Simulation summary

stannite Cu2CoSiS4, at 2.5 GPa | HSE06 hybrid DFT | max. atomic spin moment ms: 2.416 μB
ScGaBN3 (P-3m1) | GGA-PBEsol | me*: 0.95 m_e
In3GaN4 (Pm), +2% biaxial strain in the (010) plane, other dimensions held | GGA-PBEsol | average nearest-neighbor distance: 2.088 Å | minimum first-shell distance around N: 1.964 Å | longest N–neighbour distance in the first coordination sphere: 2.219 Å
La2GeCl2 (R-3m) | rev-vdW-DF2 | volume: 30.4 A^3/atom
T′-lanthanum cuprate (I4/mmm), at 2 GPa | GGA-PBEsol (remark: doubtful) | average DOS within approximately ±0.2 eV of the Fermi level: 0.130 states/eV per atom
CsCl-type CsI (Pm-3m) | PBEsol+D3(BJ) | calculated band gap: 3.88 eV [lab value: band gap 6.2 eV]
MgFeTe2 (P-4m2) | MACE-MPA-0 (machine-learned potential) (remark: not the ground state) | C44: 18.52 GPa | ν_VRH: 0.346 | longitudinal wave speed cL in a polycrystal: 3.696 km s⁻¹ | S-wave velocity of the polycrystalline material: 1.792 km s⁻¹ | Debye temperature from elastic wave velocities: 190.2 K
MoO3 (Pm-3m), on the lattice of OsO3 | GGA-PBE (remark: doubtful: the gap is so narrow that the bands may be crossed or inverted) | calculated Eg (direct): 1.060 eV [lab value: MoO3 (orthorhombic alpha-MoO3, Pnma): smallest direct gap 3.2 eV (nanostructure, diffuse reflectance spectroscopy)]
PtPdNi2Ge4 (Pm) | GGA-PBEsol | E_f: -0.42 eV atom⁻¹
BiAl3O6 (Cm) | MACE-MPA-0+D3(BJ) (machine-learned potential) | lowest optical phonon frequency at Γ (imaginary shown as negative): -73.69 cm⁻¹
hafnium titanate (Pmmn) | GGA-PBEsol | lowest optical phonon frequency at Γ (imaginary shown as negative): -145.5 cm⁻¹ | one-third of the trace of the high-frequency dielectric tensor: 6.732 | n∞ (orientational average): 2.595 [lab value: HfTiO4 (orthorhombic, Pbcn): refractive index 2.2 (film, at 550 nm, annealed, XPS Hf:Ti 0.38:0.62)]
GaB5P6 (Cm), +1.5% biaxial strain in the (001) plane, other dimensions held | GFN1-xTB (tight binding) | E(ε) − E(0): 6.337 meV/atom | average in-plane normal stress (+ tensile, − compressive): 4.782 GPa
CdZn5S6 (P3m1) | GGA-PBE | calculated Eg (direct): 1.496 eV
4H-germanium, +2.25% biaxial strain in the (0001) plane | GGA-PBE | volume: 24.9 A^3/atom [lab value: unstrained Ge (Fd-3m): volume 22.64 Å³/atom (298 K, diffraction)]
MgCd2SSe2 (Imm2) | GGA-PBE (remark: without LO-TO splitting) | highest Γ-point phonon frequency: 314 cm⁻¹
Ca3GeSe4 (Pm-3m) | PBE0 | calculated Eg (direct): 1.984 eV